Task: estimate the GFN1-xTB (tight binding) result for β-tin Si (+2.4% uniaxial strain along [110]).
Answer: density of states within about 0.2 eV of the Fermi energy 0.537 states/eV per atom, mean Fermi velocity ⟨vF⟩ 8.132 10⁵ m/s, E_strain 5.701 meV/atom and uniaxial stress σ (positive in tension) 4.599 GPa

In the lab, Ni (Fm-3m) shows a volume of 10.94 Å³/atom (293 K, diffraction).
Q: What does PBEsol give for Ni [Im-3m]?
A: The volume is 10 A^3/atom.

Task: estimate the LDA result for orthorhombic Cr2PBr2I [#25] (no spin).
Answer: density of states within about 0.2 eV of the Fermi energy 1.338 states/eV per atom

Task: estimate the PET-MAD-S 1.6 (machine-learned potential) result for rock-salt AgCl [Fm-3m] (-0.5% biaxial strain in the (001) plane).
Answer: E_strain 0.212 meV/atom and direction-averaged in-plane stress σip (positive for tension) -0.326 GPa

When ZnTe (F-43m) is measured, the band gap is 2.26 eV (cubic, 300 K).
Q: What does PBE0 give for ZnTe [F-43m]?
A: The computed Eg^dir is 2.541 eV.

In experiments on PtS2 (P-3m1), the highest zone-centre phonon is 343 cm⁻¹ (film, Raman).
Task: estimate the PBE+D3(BJ) result for PtS2 [P-3m1] (remark: without LO-TO splitting).
Answer: ω_max(Γ) 330 cm⁻¹

Measurements on FeO (Fm-3m) find an ordered moment of 4.03 μB (for Fe, for the composition Fe₀.₉₉O, at 8 K, by neutron diffraction, on a powder).
Q: What does PBE+U give for FeO [P42/mmc] (on the lattice of CuO)?
A: The maximum local spin moment is 3.765 Bohr magnetons.

In the lab, Ti (P63/mmc) shows a volume of 17.66 Å³/atom (diffraction).
Q: What does PBE give for hcp Ti?
A: The volume is 17 A^3/atom.